Simulation summary

* B1 PbTe, (0 0 1) surface, t_film = 19.3 Å: DFT (PBEsol) E_vac − E_VBM 4.58 eV [experiment: PbTe (Fm-3m): ionisation energy 5 eV (sum of gap and electron affinity)]
* 3R-WS2 in R3m, sheet, 3 layers: DFT (PBEsol) (remark: doubtful) E_vac − E_VBM 5.29 eV [experiment: WS2 (R3m): ionisation energy 5.74 eV (film, 1 layer)]
* NiNbO4 in #13, (0 0 1) surface, t_film = 9.9 Å: HSE06 hybrid DFT highest spin magnetic moment among all atomic sites 0.918 μB
* RbLiF2 in C2/c, (001) surface, 11.6 Å film: HSE06@PBE E_vac − E_VBM 7.82 eV
* PbCdSnTe3 in #156, (11-20) surface, t_film = 6.6 Å: AM05 (remark: doubtful: the cell's symmetry or starting geometry may have kept it from a lower structure) electron affinity (EA) 4.12 eV
* Pt in #225, (0 0 1) surface, t_film = 13.9 Å: WC calculated energy band gap 0.00 eV [experiment: bulk Pt (Fm-3m): band gap 0 eV (a metal, no gap)]
* PtCu4 in #71, (0 0 1) surface, t_film = 19.5 Å: r2SCAN meta-GGA calculated energy band gap 0.00 eV
* TaVP2O10 in #8: MS2 (remark: doubtful) effective mass of electrons 4.00 m_e
* PdPtTe2 in #164, (11-20) surface, t_film = 6.3 Å: DFT (PBEsol) WF 4.71 eV
* In2Ga3AlAs6 in #156: r2SCAN meta-GGA a 4.098 Å, c-axis length 20.34 Å
* CuPt-ordered In2PAs: GFN1-xTB (tight binding) average volume per atom 27.2 Å³/atom
* MoSSe in #164, two-dimensional structure, layer count 4: PET-MAD-S 1.6+D3(BJ) (machine-learned potential) cleavage energy Ecl 0.48 J/m^2
* MnHg2S3 in #119, Bi dopant on a Hg site, 1 out of 8: AM05 (remark: doubtful) total magnetic moment per cell 0.035 μB, highest spin magnetic moment among all atomic sites 4.137 μB
* Cs2Pt3S4 in #69: RPBE (remark: doubtful: it relaxed to a cell whose proportions differ from the given one's by over 8%) formation energy per atom -0.72 eV atom⁻¹
* TaMoC2 in #44, W dopant on a Ta site, with 25% tungsten: MS2 DOS near EF (about ±0.4 eV) 0.449 states/eV per atom
* WMo3Se4Te4 in #44: rVV10 a 3.474 Å, cell length b 27.67 Å, c-axis length 6.000 Å
* Ni9Al2Ge in P-3m1, (0001) surface, 12.2 Å film: DFT (PBEsol) calculated energy band gap 0.00 eV
* rock salt HfN, (0 0 1) surface, t_film = 9.0 Å: DFT-LDA DOS near EF (about ±0.2 eV) 0.432 states/eV per atom
* WMoO6 in #31, two-dimensional structure, layer count 2: r2SCAN+rVV10 cleavage energy Ecl 0.45 J/m^2
* CsFe2As2 in I4/mmm: DFT (PBEsol) DOS near EF (about ±0.2 eV) 0.808 states/eV per atom, spin polarization P close to the Fermi level -65.14 %, highest spin magnetic moment among all atomic sites 0.930 μB
* Sc2InN3 in P-3m1, neutral N interstitial, under +3% of biaxial strain in the (0001) plane ({111} on the underlying cubic axes), 24-atom cell: r2SCANh calculated largest gap near EF 1.277 eV, calculated HOMO-LUMO energy gap ΔEHL 1.277 eV, total magnetic moment per cell 1 μB, highest spin magnetic moment among all atomic sites 0.193 μB
* In2TeSe in #160, two-dimensional structure, 1 layer thick: PBE0@PBE calculated smallest direct gap 2.487 eV
* TiPb2S6 in #164, N dopant on a S site (site 1 of 3), with 4.17% nitrogen: DFT-LDA total magnetic moment per cell 1 μB, highest spin magnetic moment among all atomic sites 0.639 μB
* MAX-phase Ta2GaC: DFT (PBEsol) DOS near EF (about ±0.4 eV) 0.346 states/eV per atom
* HfSnO4 in #65, (0 1 0) surface, t_film = 10.3 Å: DFT (PBEsol) (remark: doubtful: it includes the strain energy of another functional's geometry) surface energy γ 1.35 J/m^2
* MgCd2Zn3S3Se3 in #157: r2SCAN+rVV10 directionally averaged hole effective mass (harmonic mean) 0.437 m_e, G_Hill 21.80 GPa, Hill-averaged Young's modulus 58.57 GPa, highest Γ-point phonon frequency of the simulation cell 360.5 cm-1, excess enthalpy over a mechanical mixture of P3m1 MgZnSSe and P3m1 CdZnSSe -1.206 meV atom⁻¹
* TaTi3Si4 in #47, neutral O interstitial, calculated in a cell of 32 atoms: DFT (PBE) max. displacement of host atoms 0.531 Å
* TiVAl2O6 in R-3, Hf substituting for Ti, 1 in 4: DFT (PBEsol) a 4.969 Å, c-axis length 14.34 Å, average of the 6 shortest interatomic distances from the doping site 2.061 Å, relative change in mean atomic volume 1.958 %
* TiVO4 in #119: HSE03 highest spin magnetic moment among all atomic sites 0.891 μB
* CdZn4S3Te2 in #160: DFT (PBE) lowest zone-centre optic mode frequency (negative when imaginary) 26.80 cm-1
* BaSrZrSnO6 in #47: DFT (PBE) effective mass of electrons 0.40 m_e
* Y2HfO5 in #63, (0 0 1) surface, t_film = 5.4 Å: DFT (PBE) E_vac − E_VBM 4.04 eV